HISS predicts that cubic double perovskite Ba2ZnWO6 (based on the r2SCAN crystal structure) has a calculated smallest direct gap of 5.26 eV.
When NaBr (Fm-3m) is measured, the band gap is 7.1 eV. LAK predicts that rock-salt NaBr (Fm-3m) (on the r2SCAN+rVV10 structure) has a calculated smallest direct gap of 5.25 eV.
r²SCANh gives apatite Ca5(PO4)3F a calculated band gap of 7.33 eV.
Experiment gives Tl2CdSnSe4 (I-42m) a band gap of 1.39 eV (optical). B3LYP predicts that tetragonal Tl2CdSnSe4 (I-42m) (lattice parameters and atomic positions from r2SCAN+rVV10) has a calculated smallest direct gap of 1.60 eV.
r²SCAN+D4 predicts that Cs2AgInCl6 double perovskite has a calculated smallest direct gap of 1.59 eV.
MS2 predicts that pyrite-type NiS2 (Pa-3) (remark: in its own antiferromagnetic order) has a magnetization M of 0.00 μB per atom.
Experimentally, Nb5Ga3 (I4/mcm) has a formation enthalpy of -212 kJ/mol (powder, high-temperature direct synthesis calorimetry). r²SCAN-L gives tetragonal Nb5Ga3 (I4/mcm) an enthalpy of formation of -0.36 eV/atom.
When Ba2YCu3O7 (Pmmm) is measured, the shear modulus is 63.1 GPa (corrected for porosity, extrapolated to 0 K, by ultrasonic pulse-echo measurement, on a polycrystal), the Young's modulus is 189 GPa (orthorhombic, 300 K, TSMG-textured, AFM force spectroscopy) and the Poisson's ratio is 0.26 (nominal oxygen content). r²SCAN+U gives YBCO (Ba2YCu3O7) a shear modulus (isotropic average) of 64.0 GPa, an isotropic modulus of elasticity E of 163 GPa, a ν (polycrystalline) of 0.276, a second-order elastic constant C11 of 235 GPa, a second-order elastic constant C12 of 121 GPa and a second-order elastic constant C13 of 59.9 GPa.
rev-vdW-DF2 predicts that hexagonal Zr5Sn3 (P63/mcm) has a mean atomic volume of 22.5 Å³ per atom.
When Tm2CdS4 (Fd-3m) is measured, a = 11.1 Å (spinel). revPBE+D3 gives cubic Tm2CdS4 (Fd-3m) a unit cell dimension a of 11.024 Å.
Experimentally, CdS (P63mc) has a bulk modulus of 59 GPa. PBEsol gives hawleyite (CdS) an incompressibility of 61 GPa.
r²SCAN+rVV10 gives CaFeSi2O6 hedenbergite an E_coh of 6.24 eV/atom.
r2SCAN predicts that GdScO3 (Pnma) has an E_coh of 7.11 eV/atom.
In experiments on EuIrGe3 (I4mm), a = 4.43, c = 10.041 Å (tetragonal BaNiSn3-type, powder XRD). r2SCAN gives tetragonal EuIrGe3 (I4mm) a unit cell dimension a of 4.431 Å and a c-axis lattice parameter of 10.037 Å.
BEEF-vdW gives MoI2 (Cmce) a Mo spin magnetic moment ms of 0.00 μ_B.
As measured, Mn3O4 (I41/amd) has a highest zone-centre phonon of 660 cm⁻¹ (tetragonal spinel, single crystal, 300 K, Raman scattering). rev-vdW-DF2 predicts that Mn3O4 (I41/amd) (remark: without LO-TO splitting) has a top zone-centre optical mode of 592 cm⁻¹.